Computed values

When monoclinic CuGaW₂O₈ (C2/c) is calculated with r2SCAN meta-GGA, the highest zone-centre vibration of the computed cell is 881.9 cm⁻¹. When rhombohedral Mg₂Zn₃SeTe₄ (R3m) is calculated with PET-OMAD-S+D3(BJ) (machine-learned potential), the energy of formation is -0.6 eV per atom. We ran PET-OMat-S (machine-learned potential) on tetragonal In₂AsN (P4/mmm) (at 4 GPa) (remark: without LO-TO splitting) and found that its top optical phonon is 258 cm⁻¹. When orthorhombic KLi₂F₃ (Immm) (+1.6% biaxial strain in the (010) plane) is calculated with evGW0@PBEsol, the theoretical band gap is 11.6 eV. When Mo3AlGa2Sb3 (Fmm2) (-1.6% biaxial strain in the (100) plane) is calculated with HSE06 hybrid DFT, the volume is 16 Å³ per atom. When tetragonal BaCu₂P₂ (P4/nmm) is calculated with GGA-PBEsol, the density is 6.217 g/cm³, the mean distance to the nearest neighbour is 2.576 Å, the lattice constant a is 4.232 Å, the lattice constant c is 9.735 Å and the mean distance from the P site to its first shell of neighbours is 2.430 Å. When monoclinic Cu₂Al₂SeTe₃ (C2) is calculated with GGA-PBEsol (remark: doubtful), the mean electronic relative permittivity is 9.850 and the long-wavelength refractive index (mean over directions) is 3.139. When InGa2AlSb3As (P1) is calculated with r2SCAN meta-GGA, the volume is 29 Å³ per atom. We ran HSE06 hybrid DFT on SrCd2PtPb (I4mm) (on the lattice of SrMg2PtPb) (remark: without LO-TO splitting) and found that its top optical phonon is 151 cm⁻¹. When HfTiSi2 (Amm2) is calculated with GGA-PBEsol, the resistivity at 300 K is 14 μΩ cm. When Pb2CdI6 (P-31m) (-2.25% biaxial strain in the (0001) plane, other dimensions held) is calculated with rVV10, the energy relative to the unstrained cell is 5.866 meV/atom and the mean in-plane stress, positive in tension is -1.069 GPa. We ran PBEsol0 on wurtzite CdTe (+1.5% biaxial strain in the (11-20) plane) and found that its theoretical smallest direct gap is 1.733 eV. In experiments on CdTe (wurtzite, P63mc), the band gap is 1.53 eV (nanostructure, micro-photoluminescence).